- CGe7 [Pmm2]: PET-OMat-S (machine-learned potential) cell volume per atom 20.4 Å³ per atom
- Sn3Pb3Si2 [P3m1], -0.5% biaxial strain in the (0001) plane: PET-OMat-S (machine-learned potential) cell volume per atom 34.3 Å³ per atom
- zircon-type LuVO4 [I41/amd], +1.2% uniaxial strain along [001]: DFT (PBEsol) cell volume per atom 12.7 Å³ per atom [expt.: unstrained LuVO4 (I41/amd): volume = 12.80 Å³/atom (298 K, diffraction)]
- RuSe2 [Pnnm]: r2SCAN meta-GGA cell volume per atom 18.4 Å³ per atom [expt.: RuSe2 (Pa-3): volume = 17.41 Å³/atom (diffraction)]
- CaSrNI [P-3m1]: r2SCAN meta-GGA cell volume per atom 24.9 Å³ per atom
- BaLaS2F [P4/nmm]: r2SCAN+D4 cell volume per atom 25.9 Å³ per atom
- AlTi2 [P-62m]: PET-MAD-S 1.6 (machine-learned potential) cell volume per atom 16.9 Å³ per atom
- V3Mo5 [P4/mmm], -1% biaxial strain in the (001) plane: SevenNet-0 (machine-learned potential) cell volume per atom 14.8 Å³ per atom